{"compound": "(001)-oriented O5Ti4 surface", "space_group": "I4/m", "system": "thickness t = 8.3 Å", "method": "PET-OMat-S (machine-learned potential)", "surface energy [J/m2]": 0.83}
{"compound": "Cd2CuMgO4", "space_group": "Cmmm", "method": "DFT (r2SCAN)", "electron effective mass [m_e]": 2.62}
{"compound": "At4MgSn", "system": "neutral vacant At site (VAt) (next to 1 Mg and 2 Sn) in a sheet, 36-atom simulation cell", "method": "HISS", "electron affinity [eV]": 4.00}
{"compound": "Hf6RhSn2", "space_group": "P-62m", "system": "neutral Hf on the Sn site (HfSn), relative to the pure elements, supercell of 27 atoms", "method": "BLYP", "remark": "doubtful: it includes the strain energy of another functional's geometry", "formation energy [eV]": 0.68}
{"compound": "γ-N4Si3", "space_group": "Fd-3m", "observed": "N4Si3 (P63/m): volume = 10.39 Å³/atom (200 K, diffraction)", "method": "hybrid DFT (HSE06)", "volume [Å³/atom]": 8.2}
{"compound": "Hf2Se6Sn", "space_group": "C2/m", "system": "isolated sheet, N = 2 layers", "method": "HSE06+D3", "electron affinity [eV]": 5.29}
{"compound": "Co3NiTi4", "space_group": "Amm2", "method": "SevenNet-0 (machine-learned potential)", "highest zone-centre vibration of the computed cell [cm⁻¹]": 256.1}
{"compound": "(110)-oriented PtSc2Sn surface", "space_group": "P4/mmm", "system": "thickness t = 4.6 Å", "method": "DFT (r2SCAN)", "work function [eV]": 3.77}
{"compound": "(010)-oriented GaNi4Ta surface", "space_group": "C2/m", "system": "thickness t = 15.5 Å", "method": "HSEsol", "work function [eV]": 4.74}
{"compound": "Ag2AlSbTe4", "space_group": "I-4", "system": "Zn atom occupying an Ag lattice site (ZnAg) (site 2 of 2), 1 of 10 replaced", "method": "r²SCAN+rVV10", "remark": "doubtful: it relaxed to a cell whose proportions differ from the given one's by over 8%", "net spin moment of the cell [μB]": 1, "largest spin moment on one atom [μB]": 0.335}
{"compound": "(001)-oriented SSeSn surface", "space_group": "F-43m", "system": "thickness t = 10.6 Å", "method": "DFT (r2SCAN)", "ionization potential [eV]": 5.93}
{"compound": "Al8HfSc3", "space_group": "P3m1", "system": "neutral vacant Sc site (VSc) (next to 12 Al, 1 Hf and 3 Sc), 36-atom simulation cell", "method": "hybrid DFT (HSE06)", "density of states within about 0.4 eV of the Fermi level [states/eV per atom]": 0.427}